Calculated properties

NbMo6 in Fmmm / PET-OMAD-S (machine-learned potential) / average volume per atom: 16 Å3/atom
chrysene (C18H12) / PET-OMAD-S+D3(BJ) (machine-learned potential) / average volume per atom: 9 Å3/atom [experiment: volume = 9.49 Å³/atom (125 K, diffraction)]
Mo3NP in Cmcm / DFT-PBEsol / average volume per atom: 12 Å3/atom
beta-As2Te3 in R-3m / HSE06+D3 / average volume per atom: 27 Å3/atom [experiment: As2Te3 (C2/m): volume = 28.35 Å³/atom (300 K, diffraction)]
Hf2Rh2Zn in Immm / DFT-r2SCAN / average volume per atom: 17 Å3/atom
strontium copper oxychloride in I4/mmm, +1% [110] uniaxial strain / DFT-r2SCAN / average volume per atom: 18 Å3/atom [experiment: unstrained Sr2CuO2Cl2 (I4/mmm): volume = 17.63 Å³/atom (diffraction)]
NaCu7O4 in C2/m / DFT-r2SCAN / average volume per atom: 14 Å3/atom
FePtF6 in P-31c, NM calculation / DFT-r2SCAN / average volume per atom: 11 Å3/atom
Co3Al2Si in P-3m1 / DFT-PBEsol / average volume per atom: 11 Å3/atom
C8H12N4 in P-1, -2.4% [001] uniaxial strain / HSE06+D3 / average volume per atom: 9 Å3/atom [experiment: unstrained C8H12N4 (P-1): volume = 9.86 Å³/atom (183 K, diffraction)]
MnCoNi2 in C2/m / PET-OMat-S (machine-learned potential) / average volume per atom: 11 Å3/atom
Si4Se5O in C2/m / DFT-PBEsol / average volume per atom: 19 Å3/atom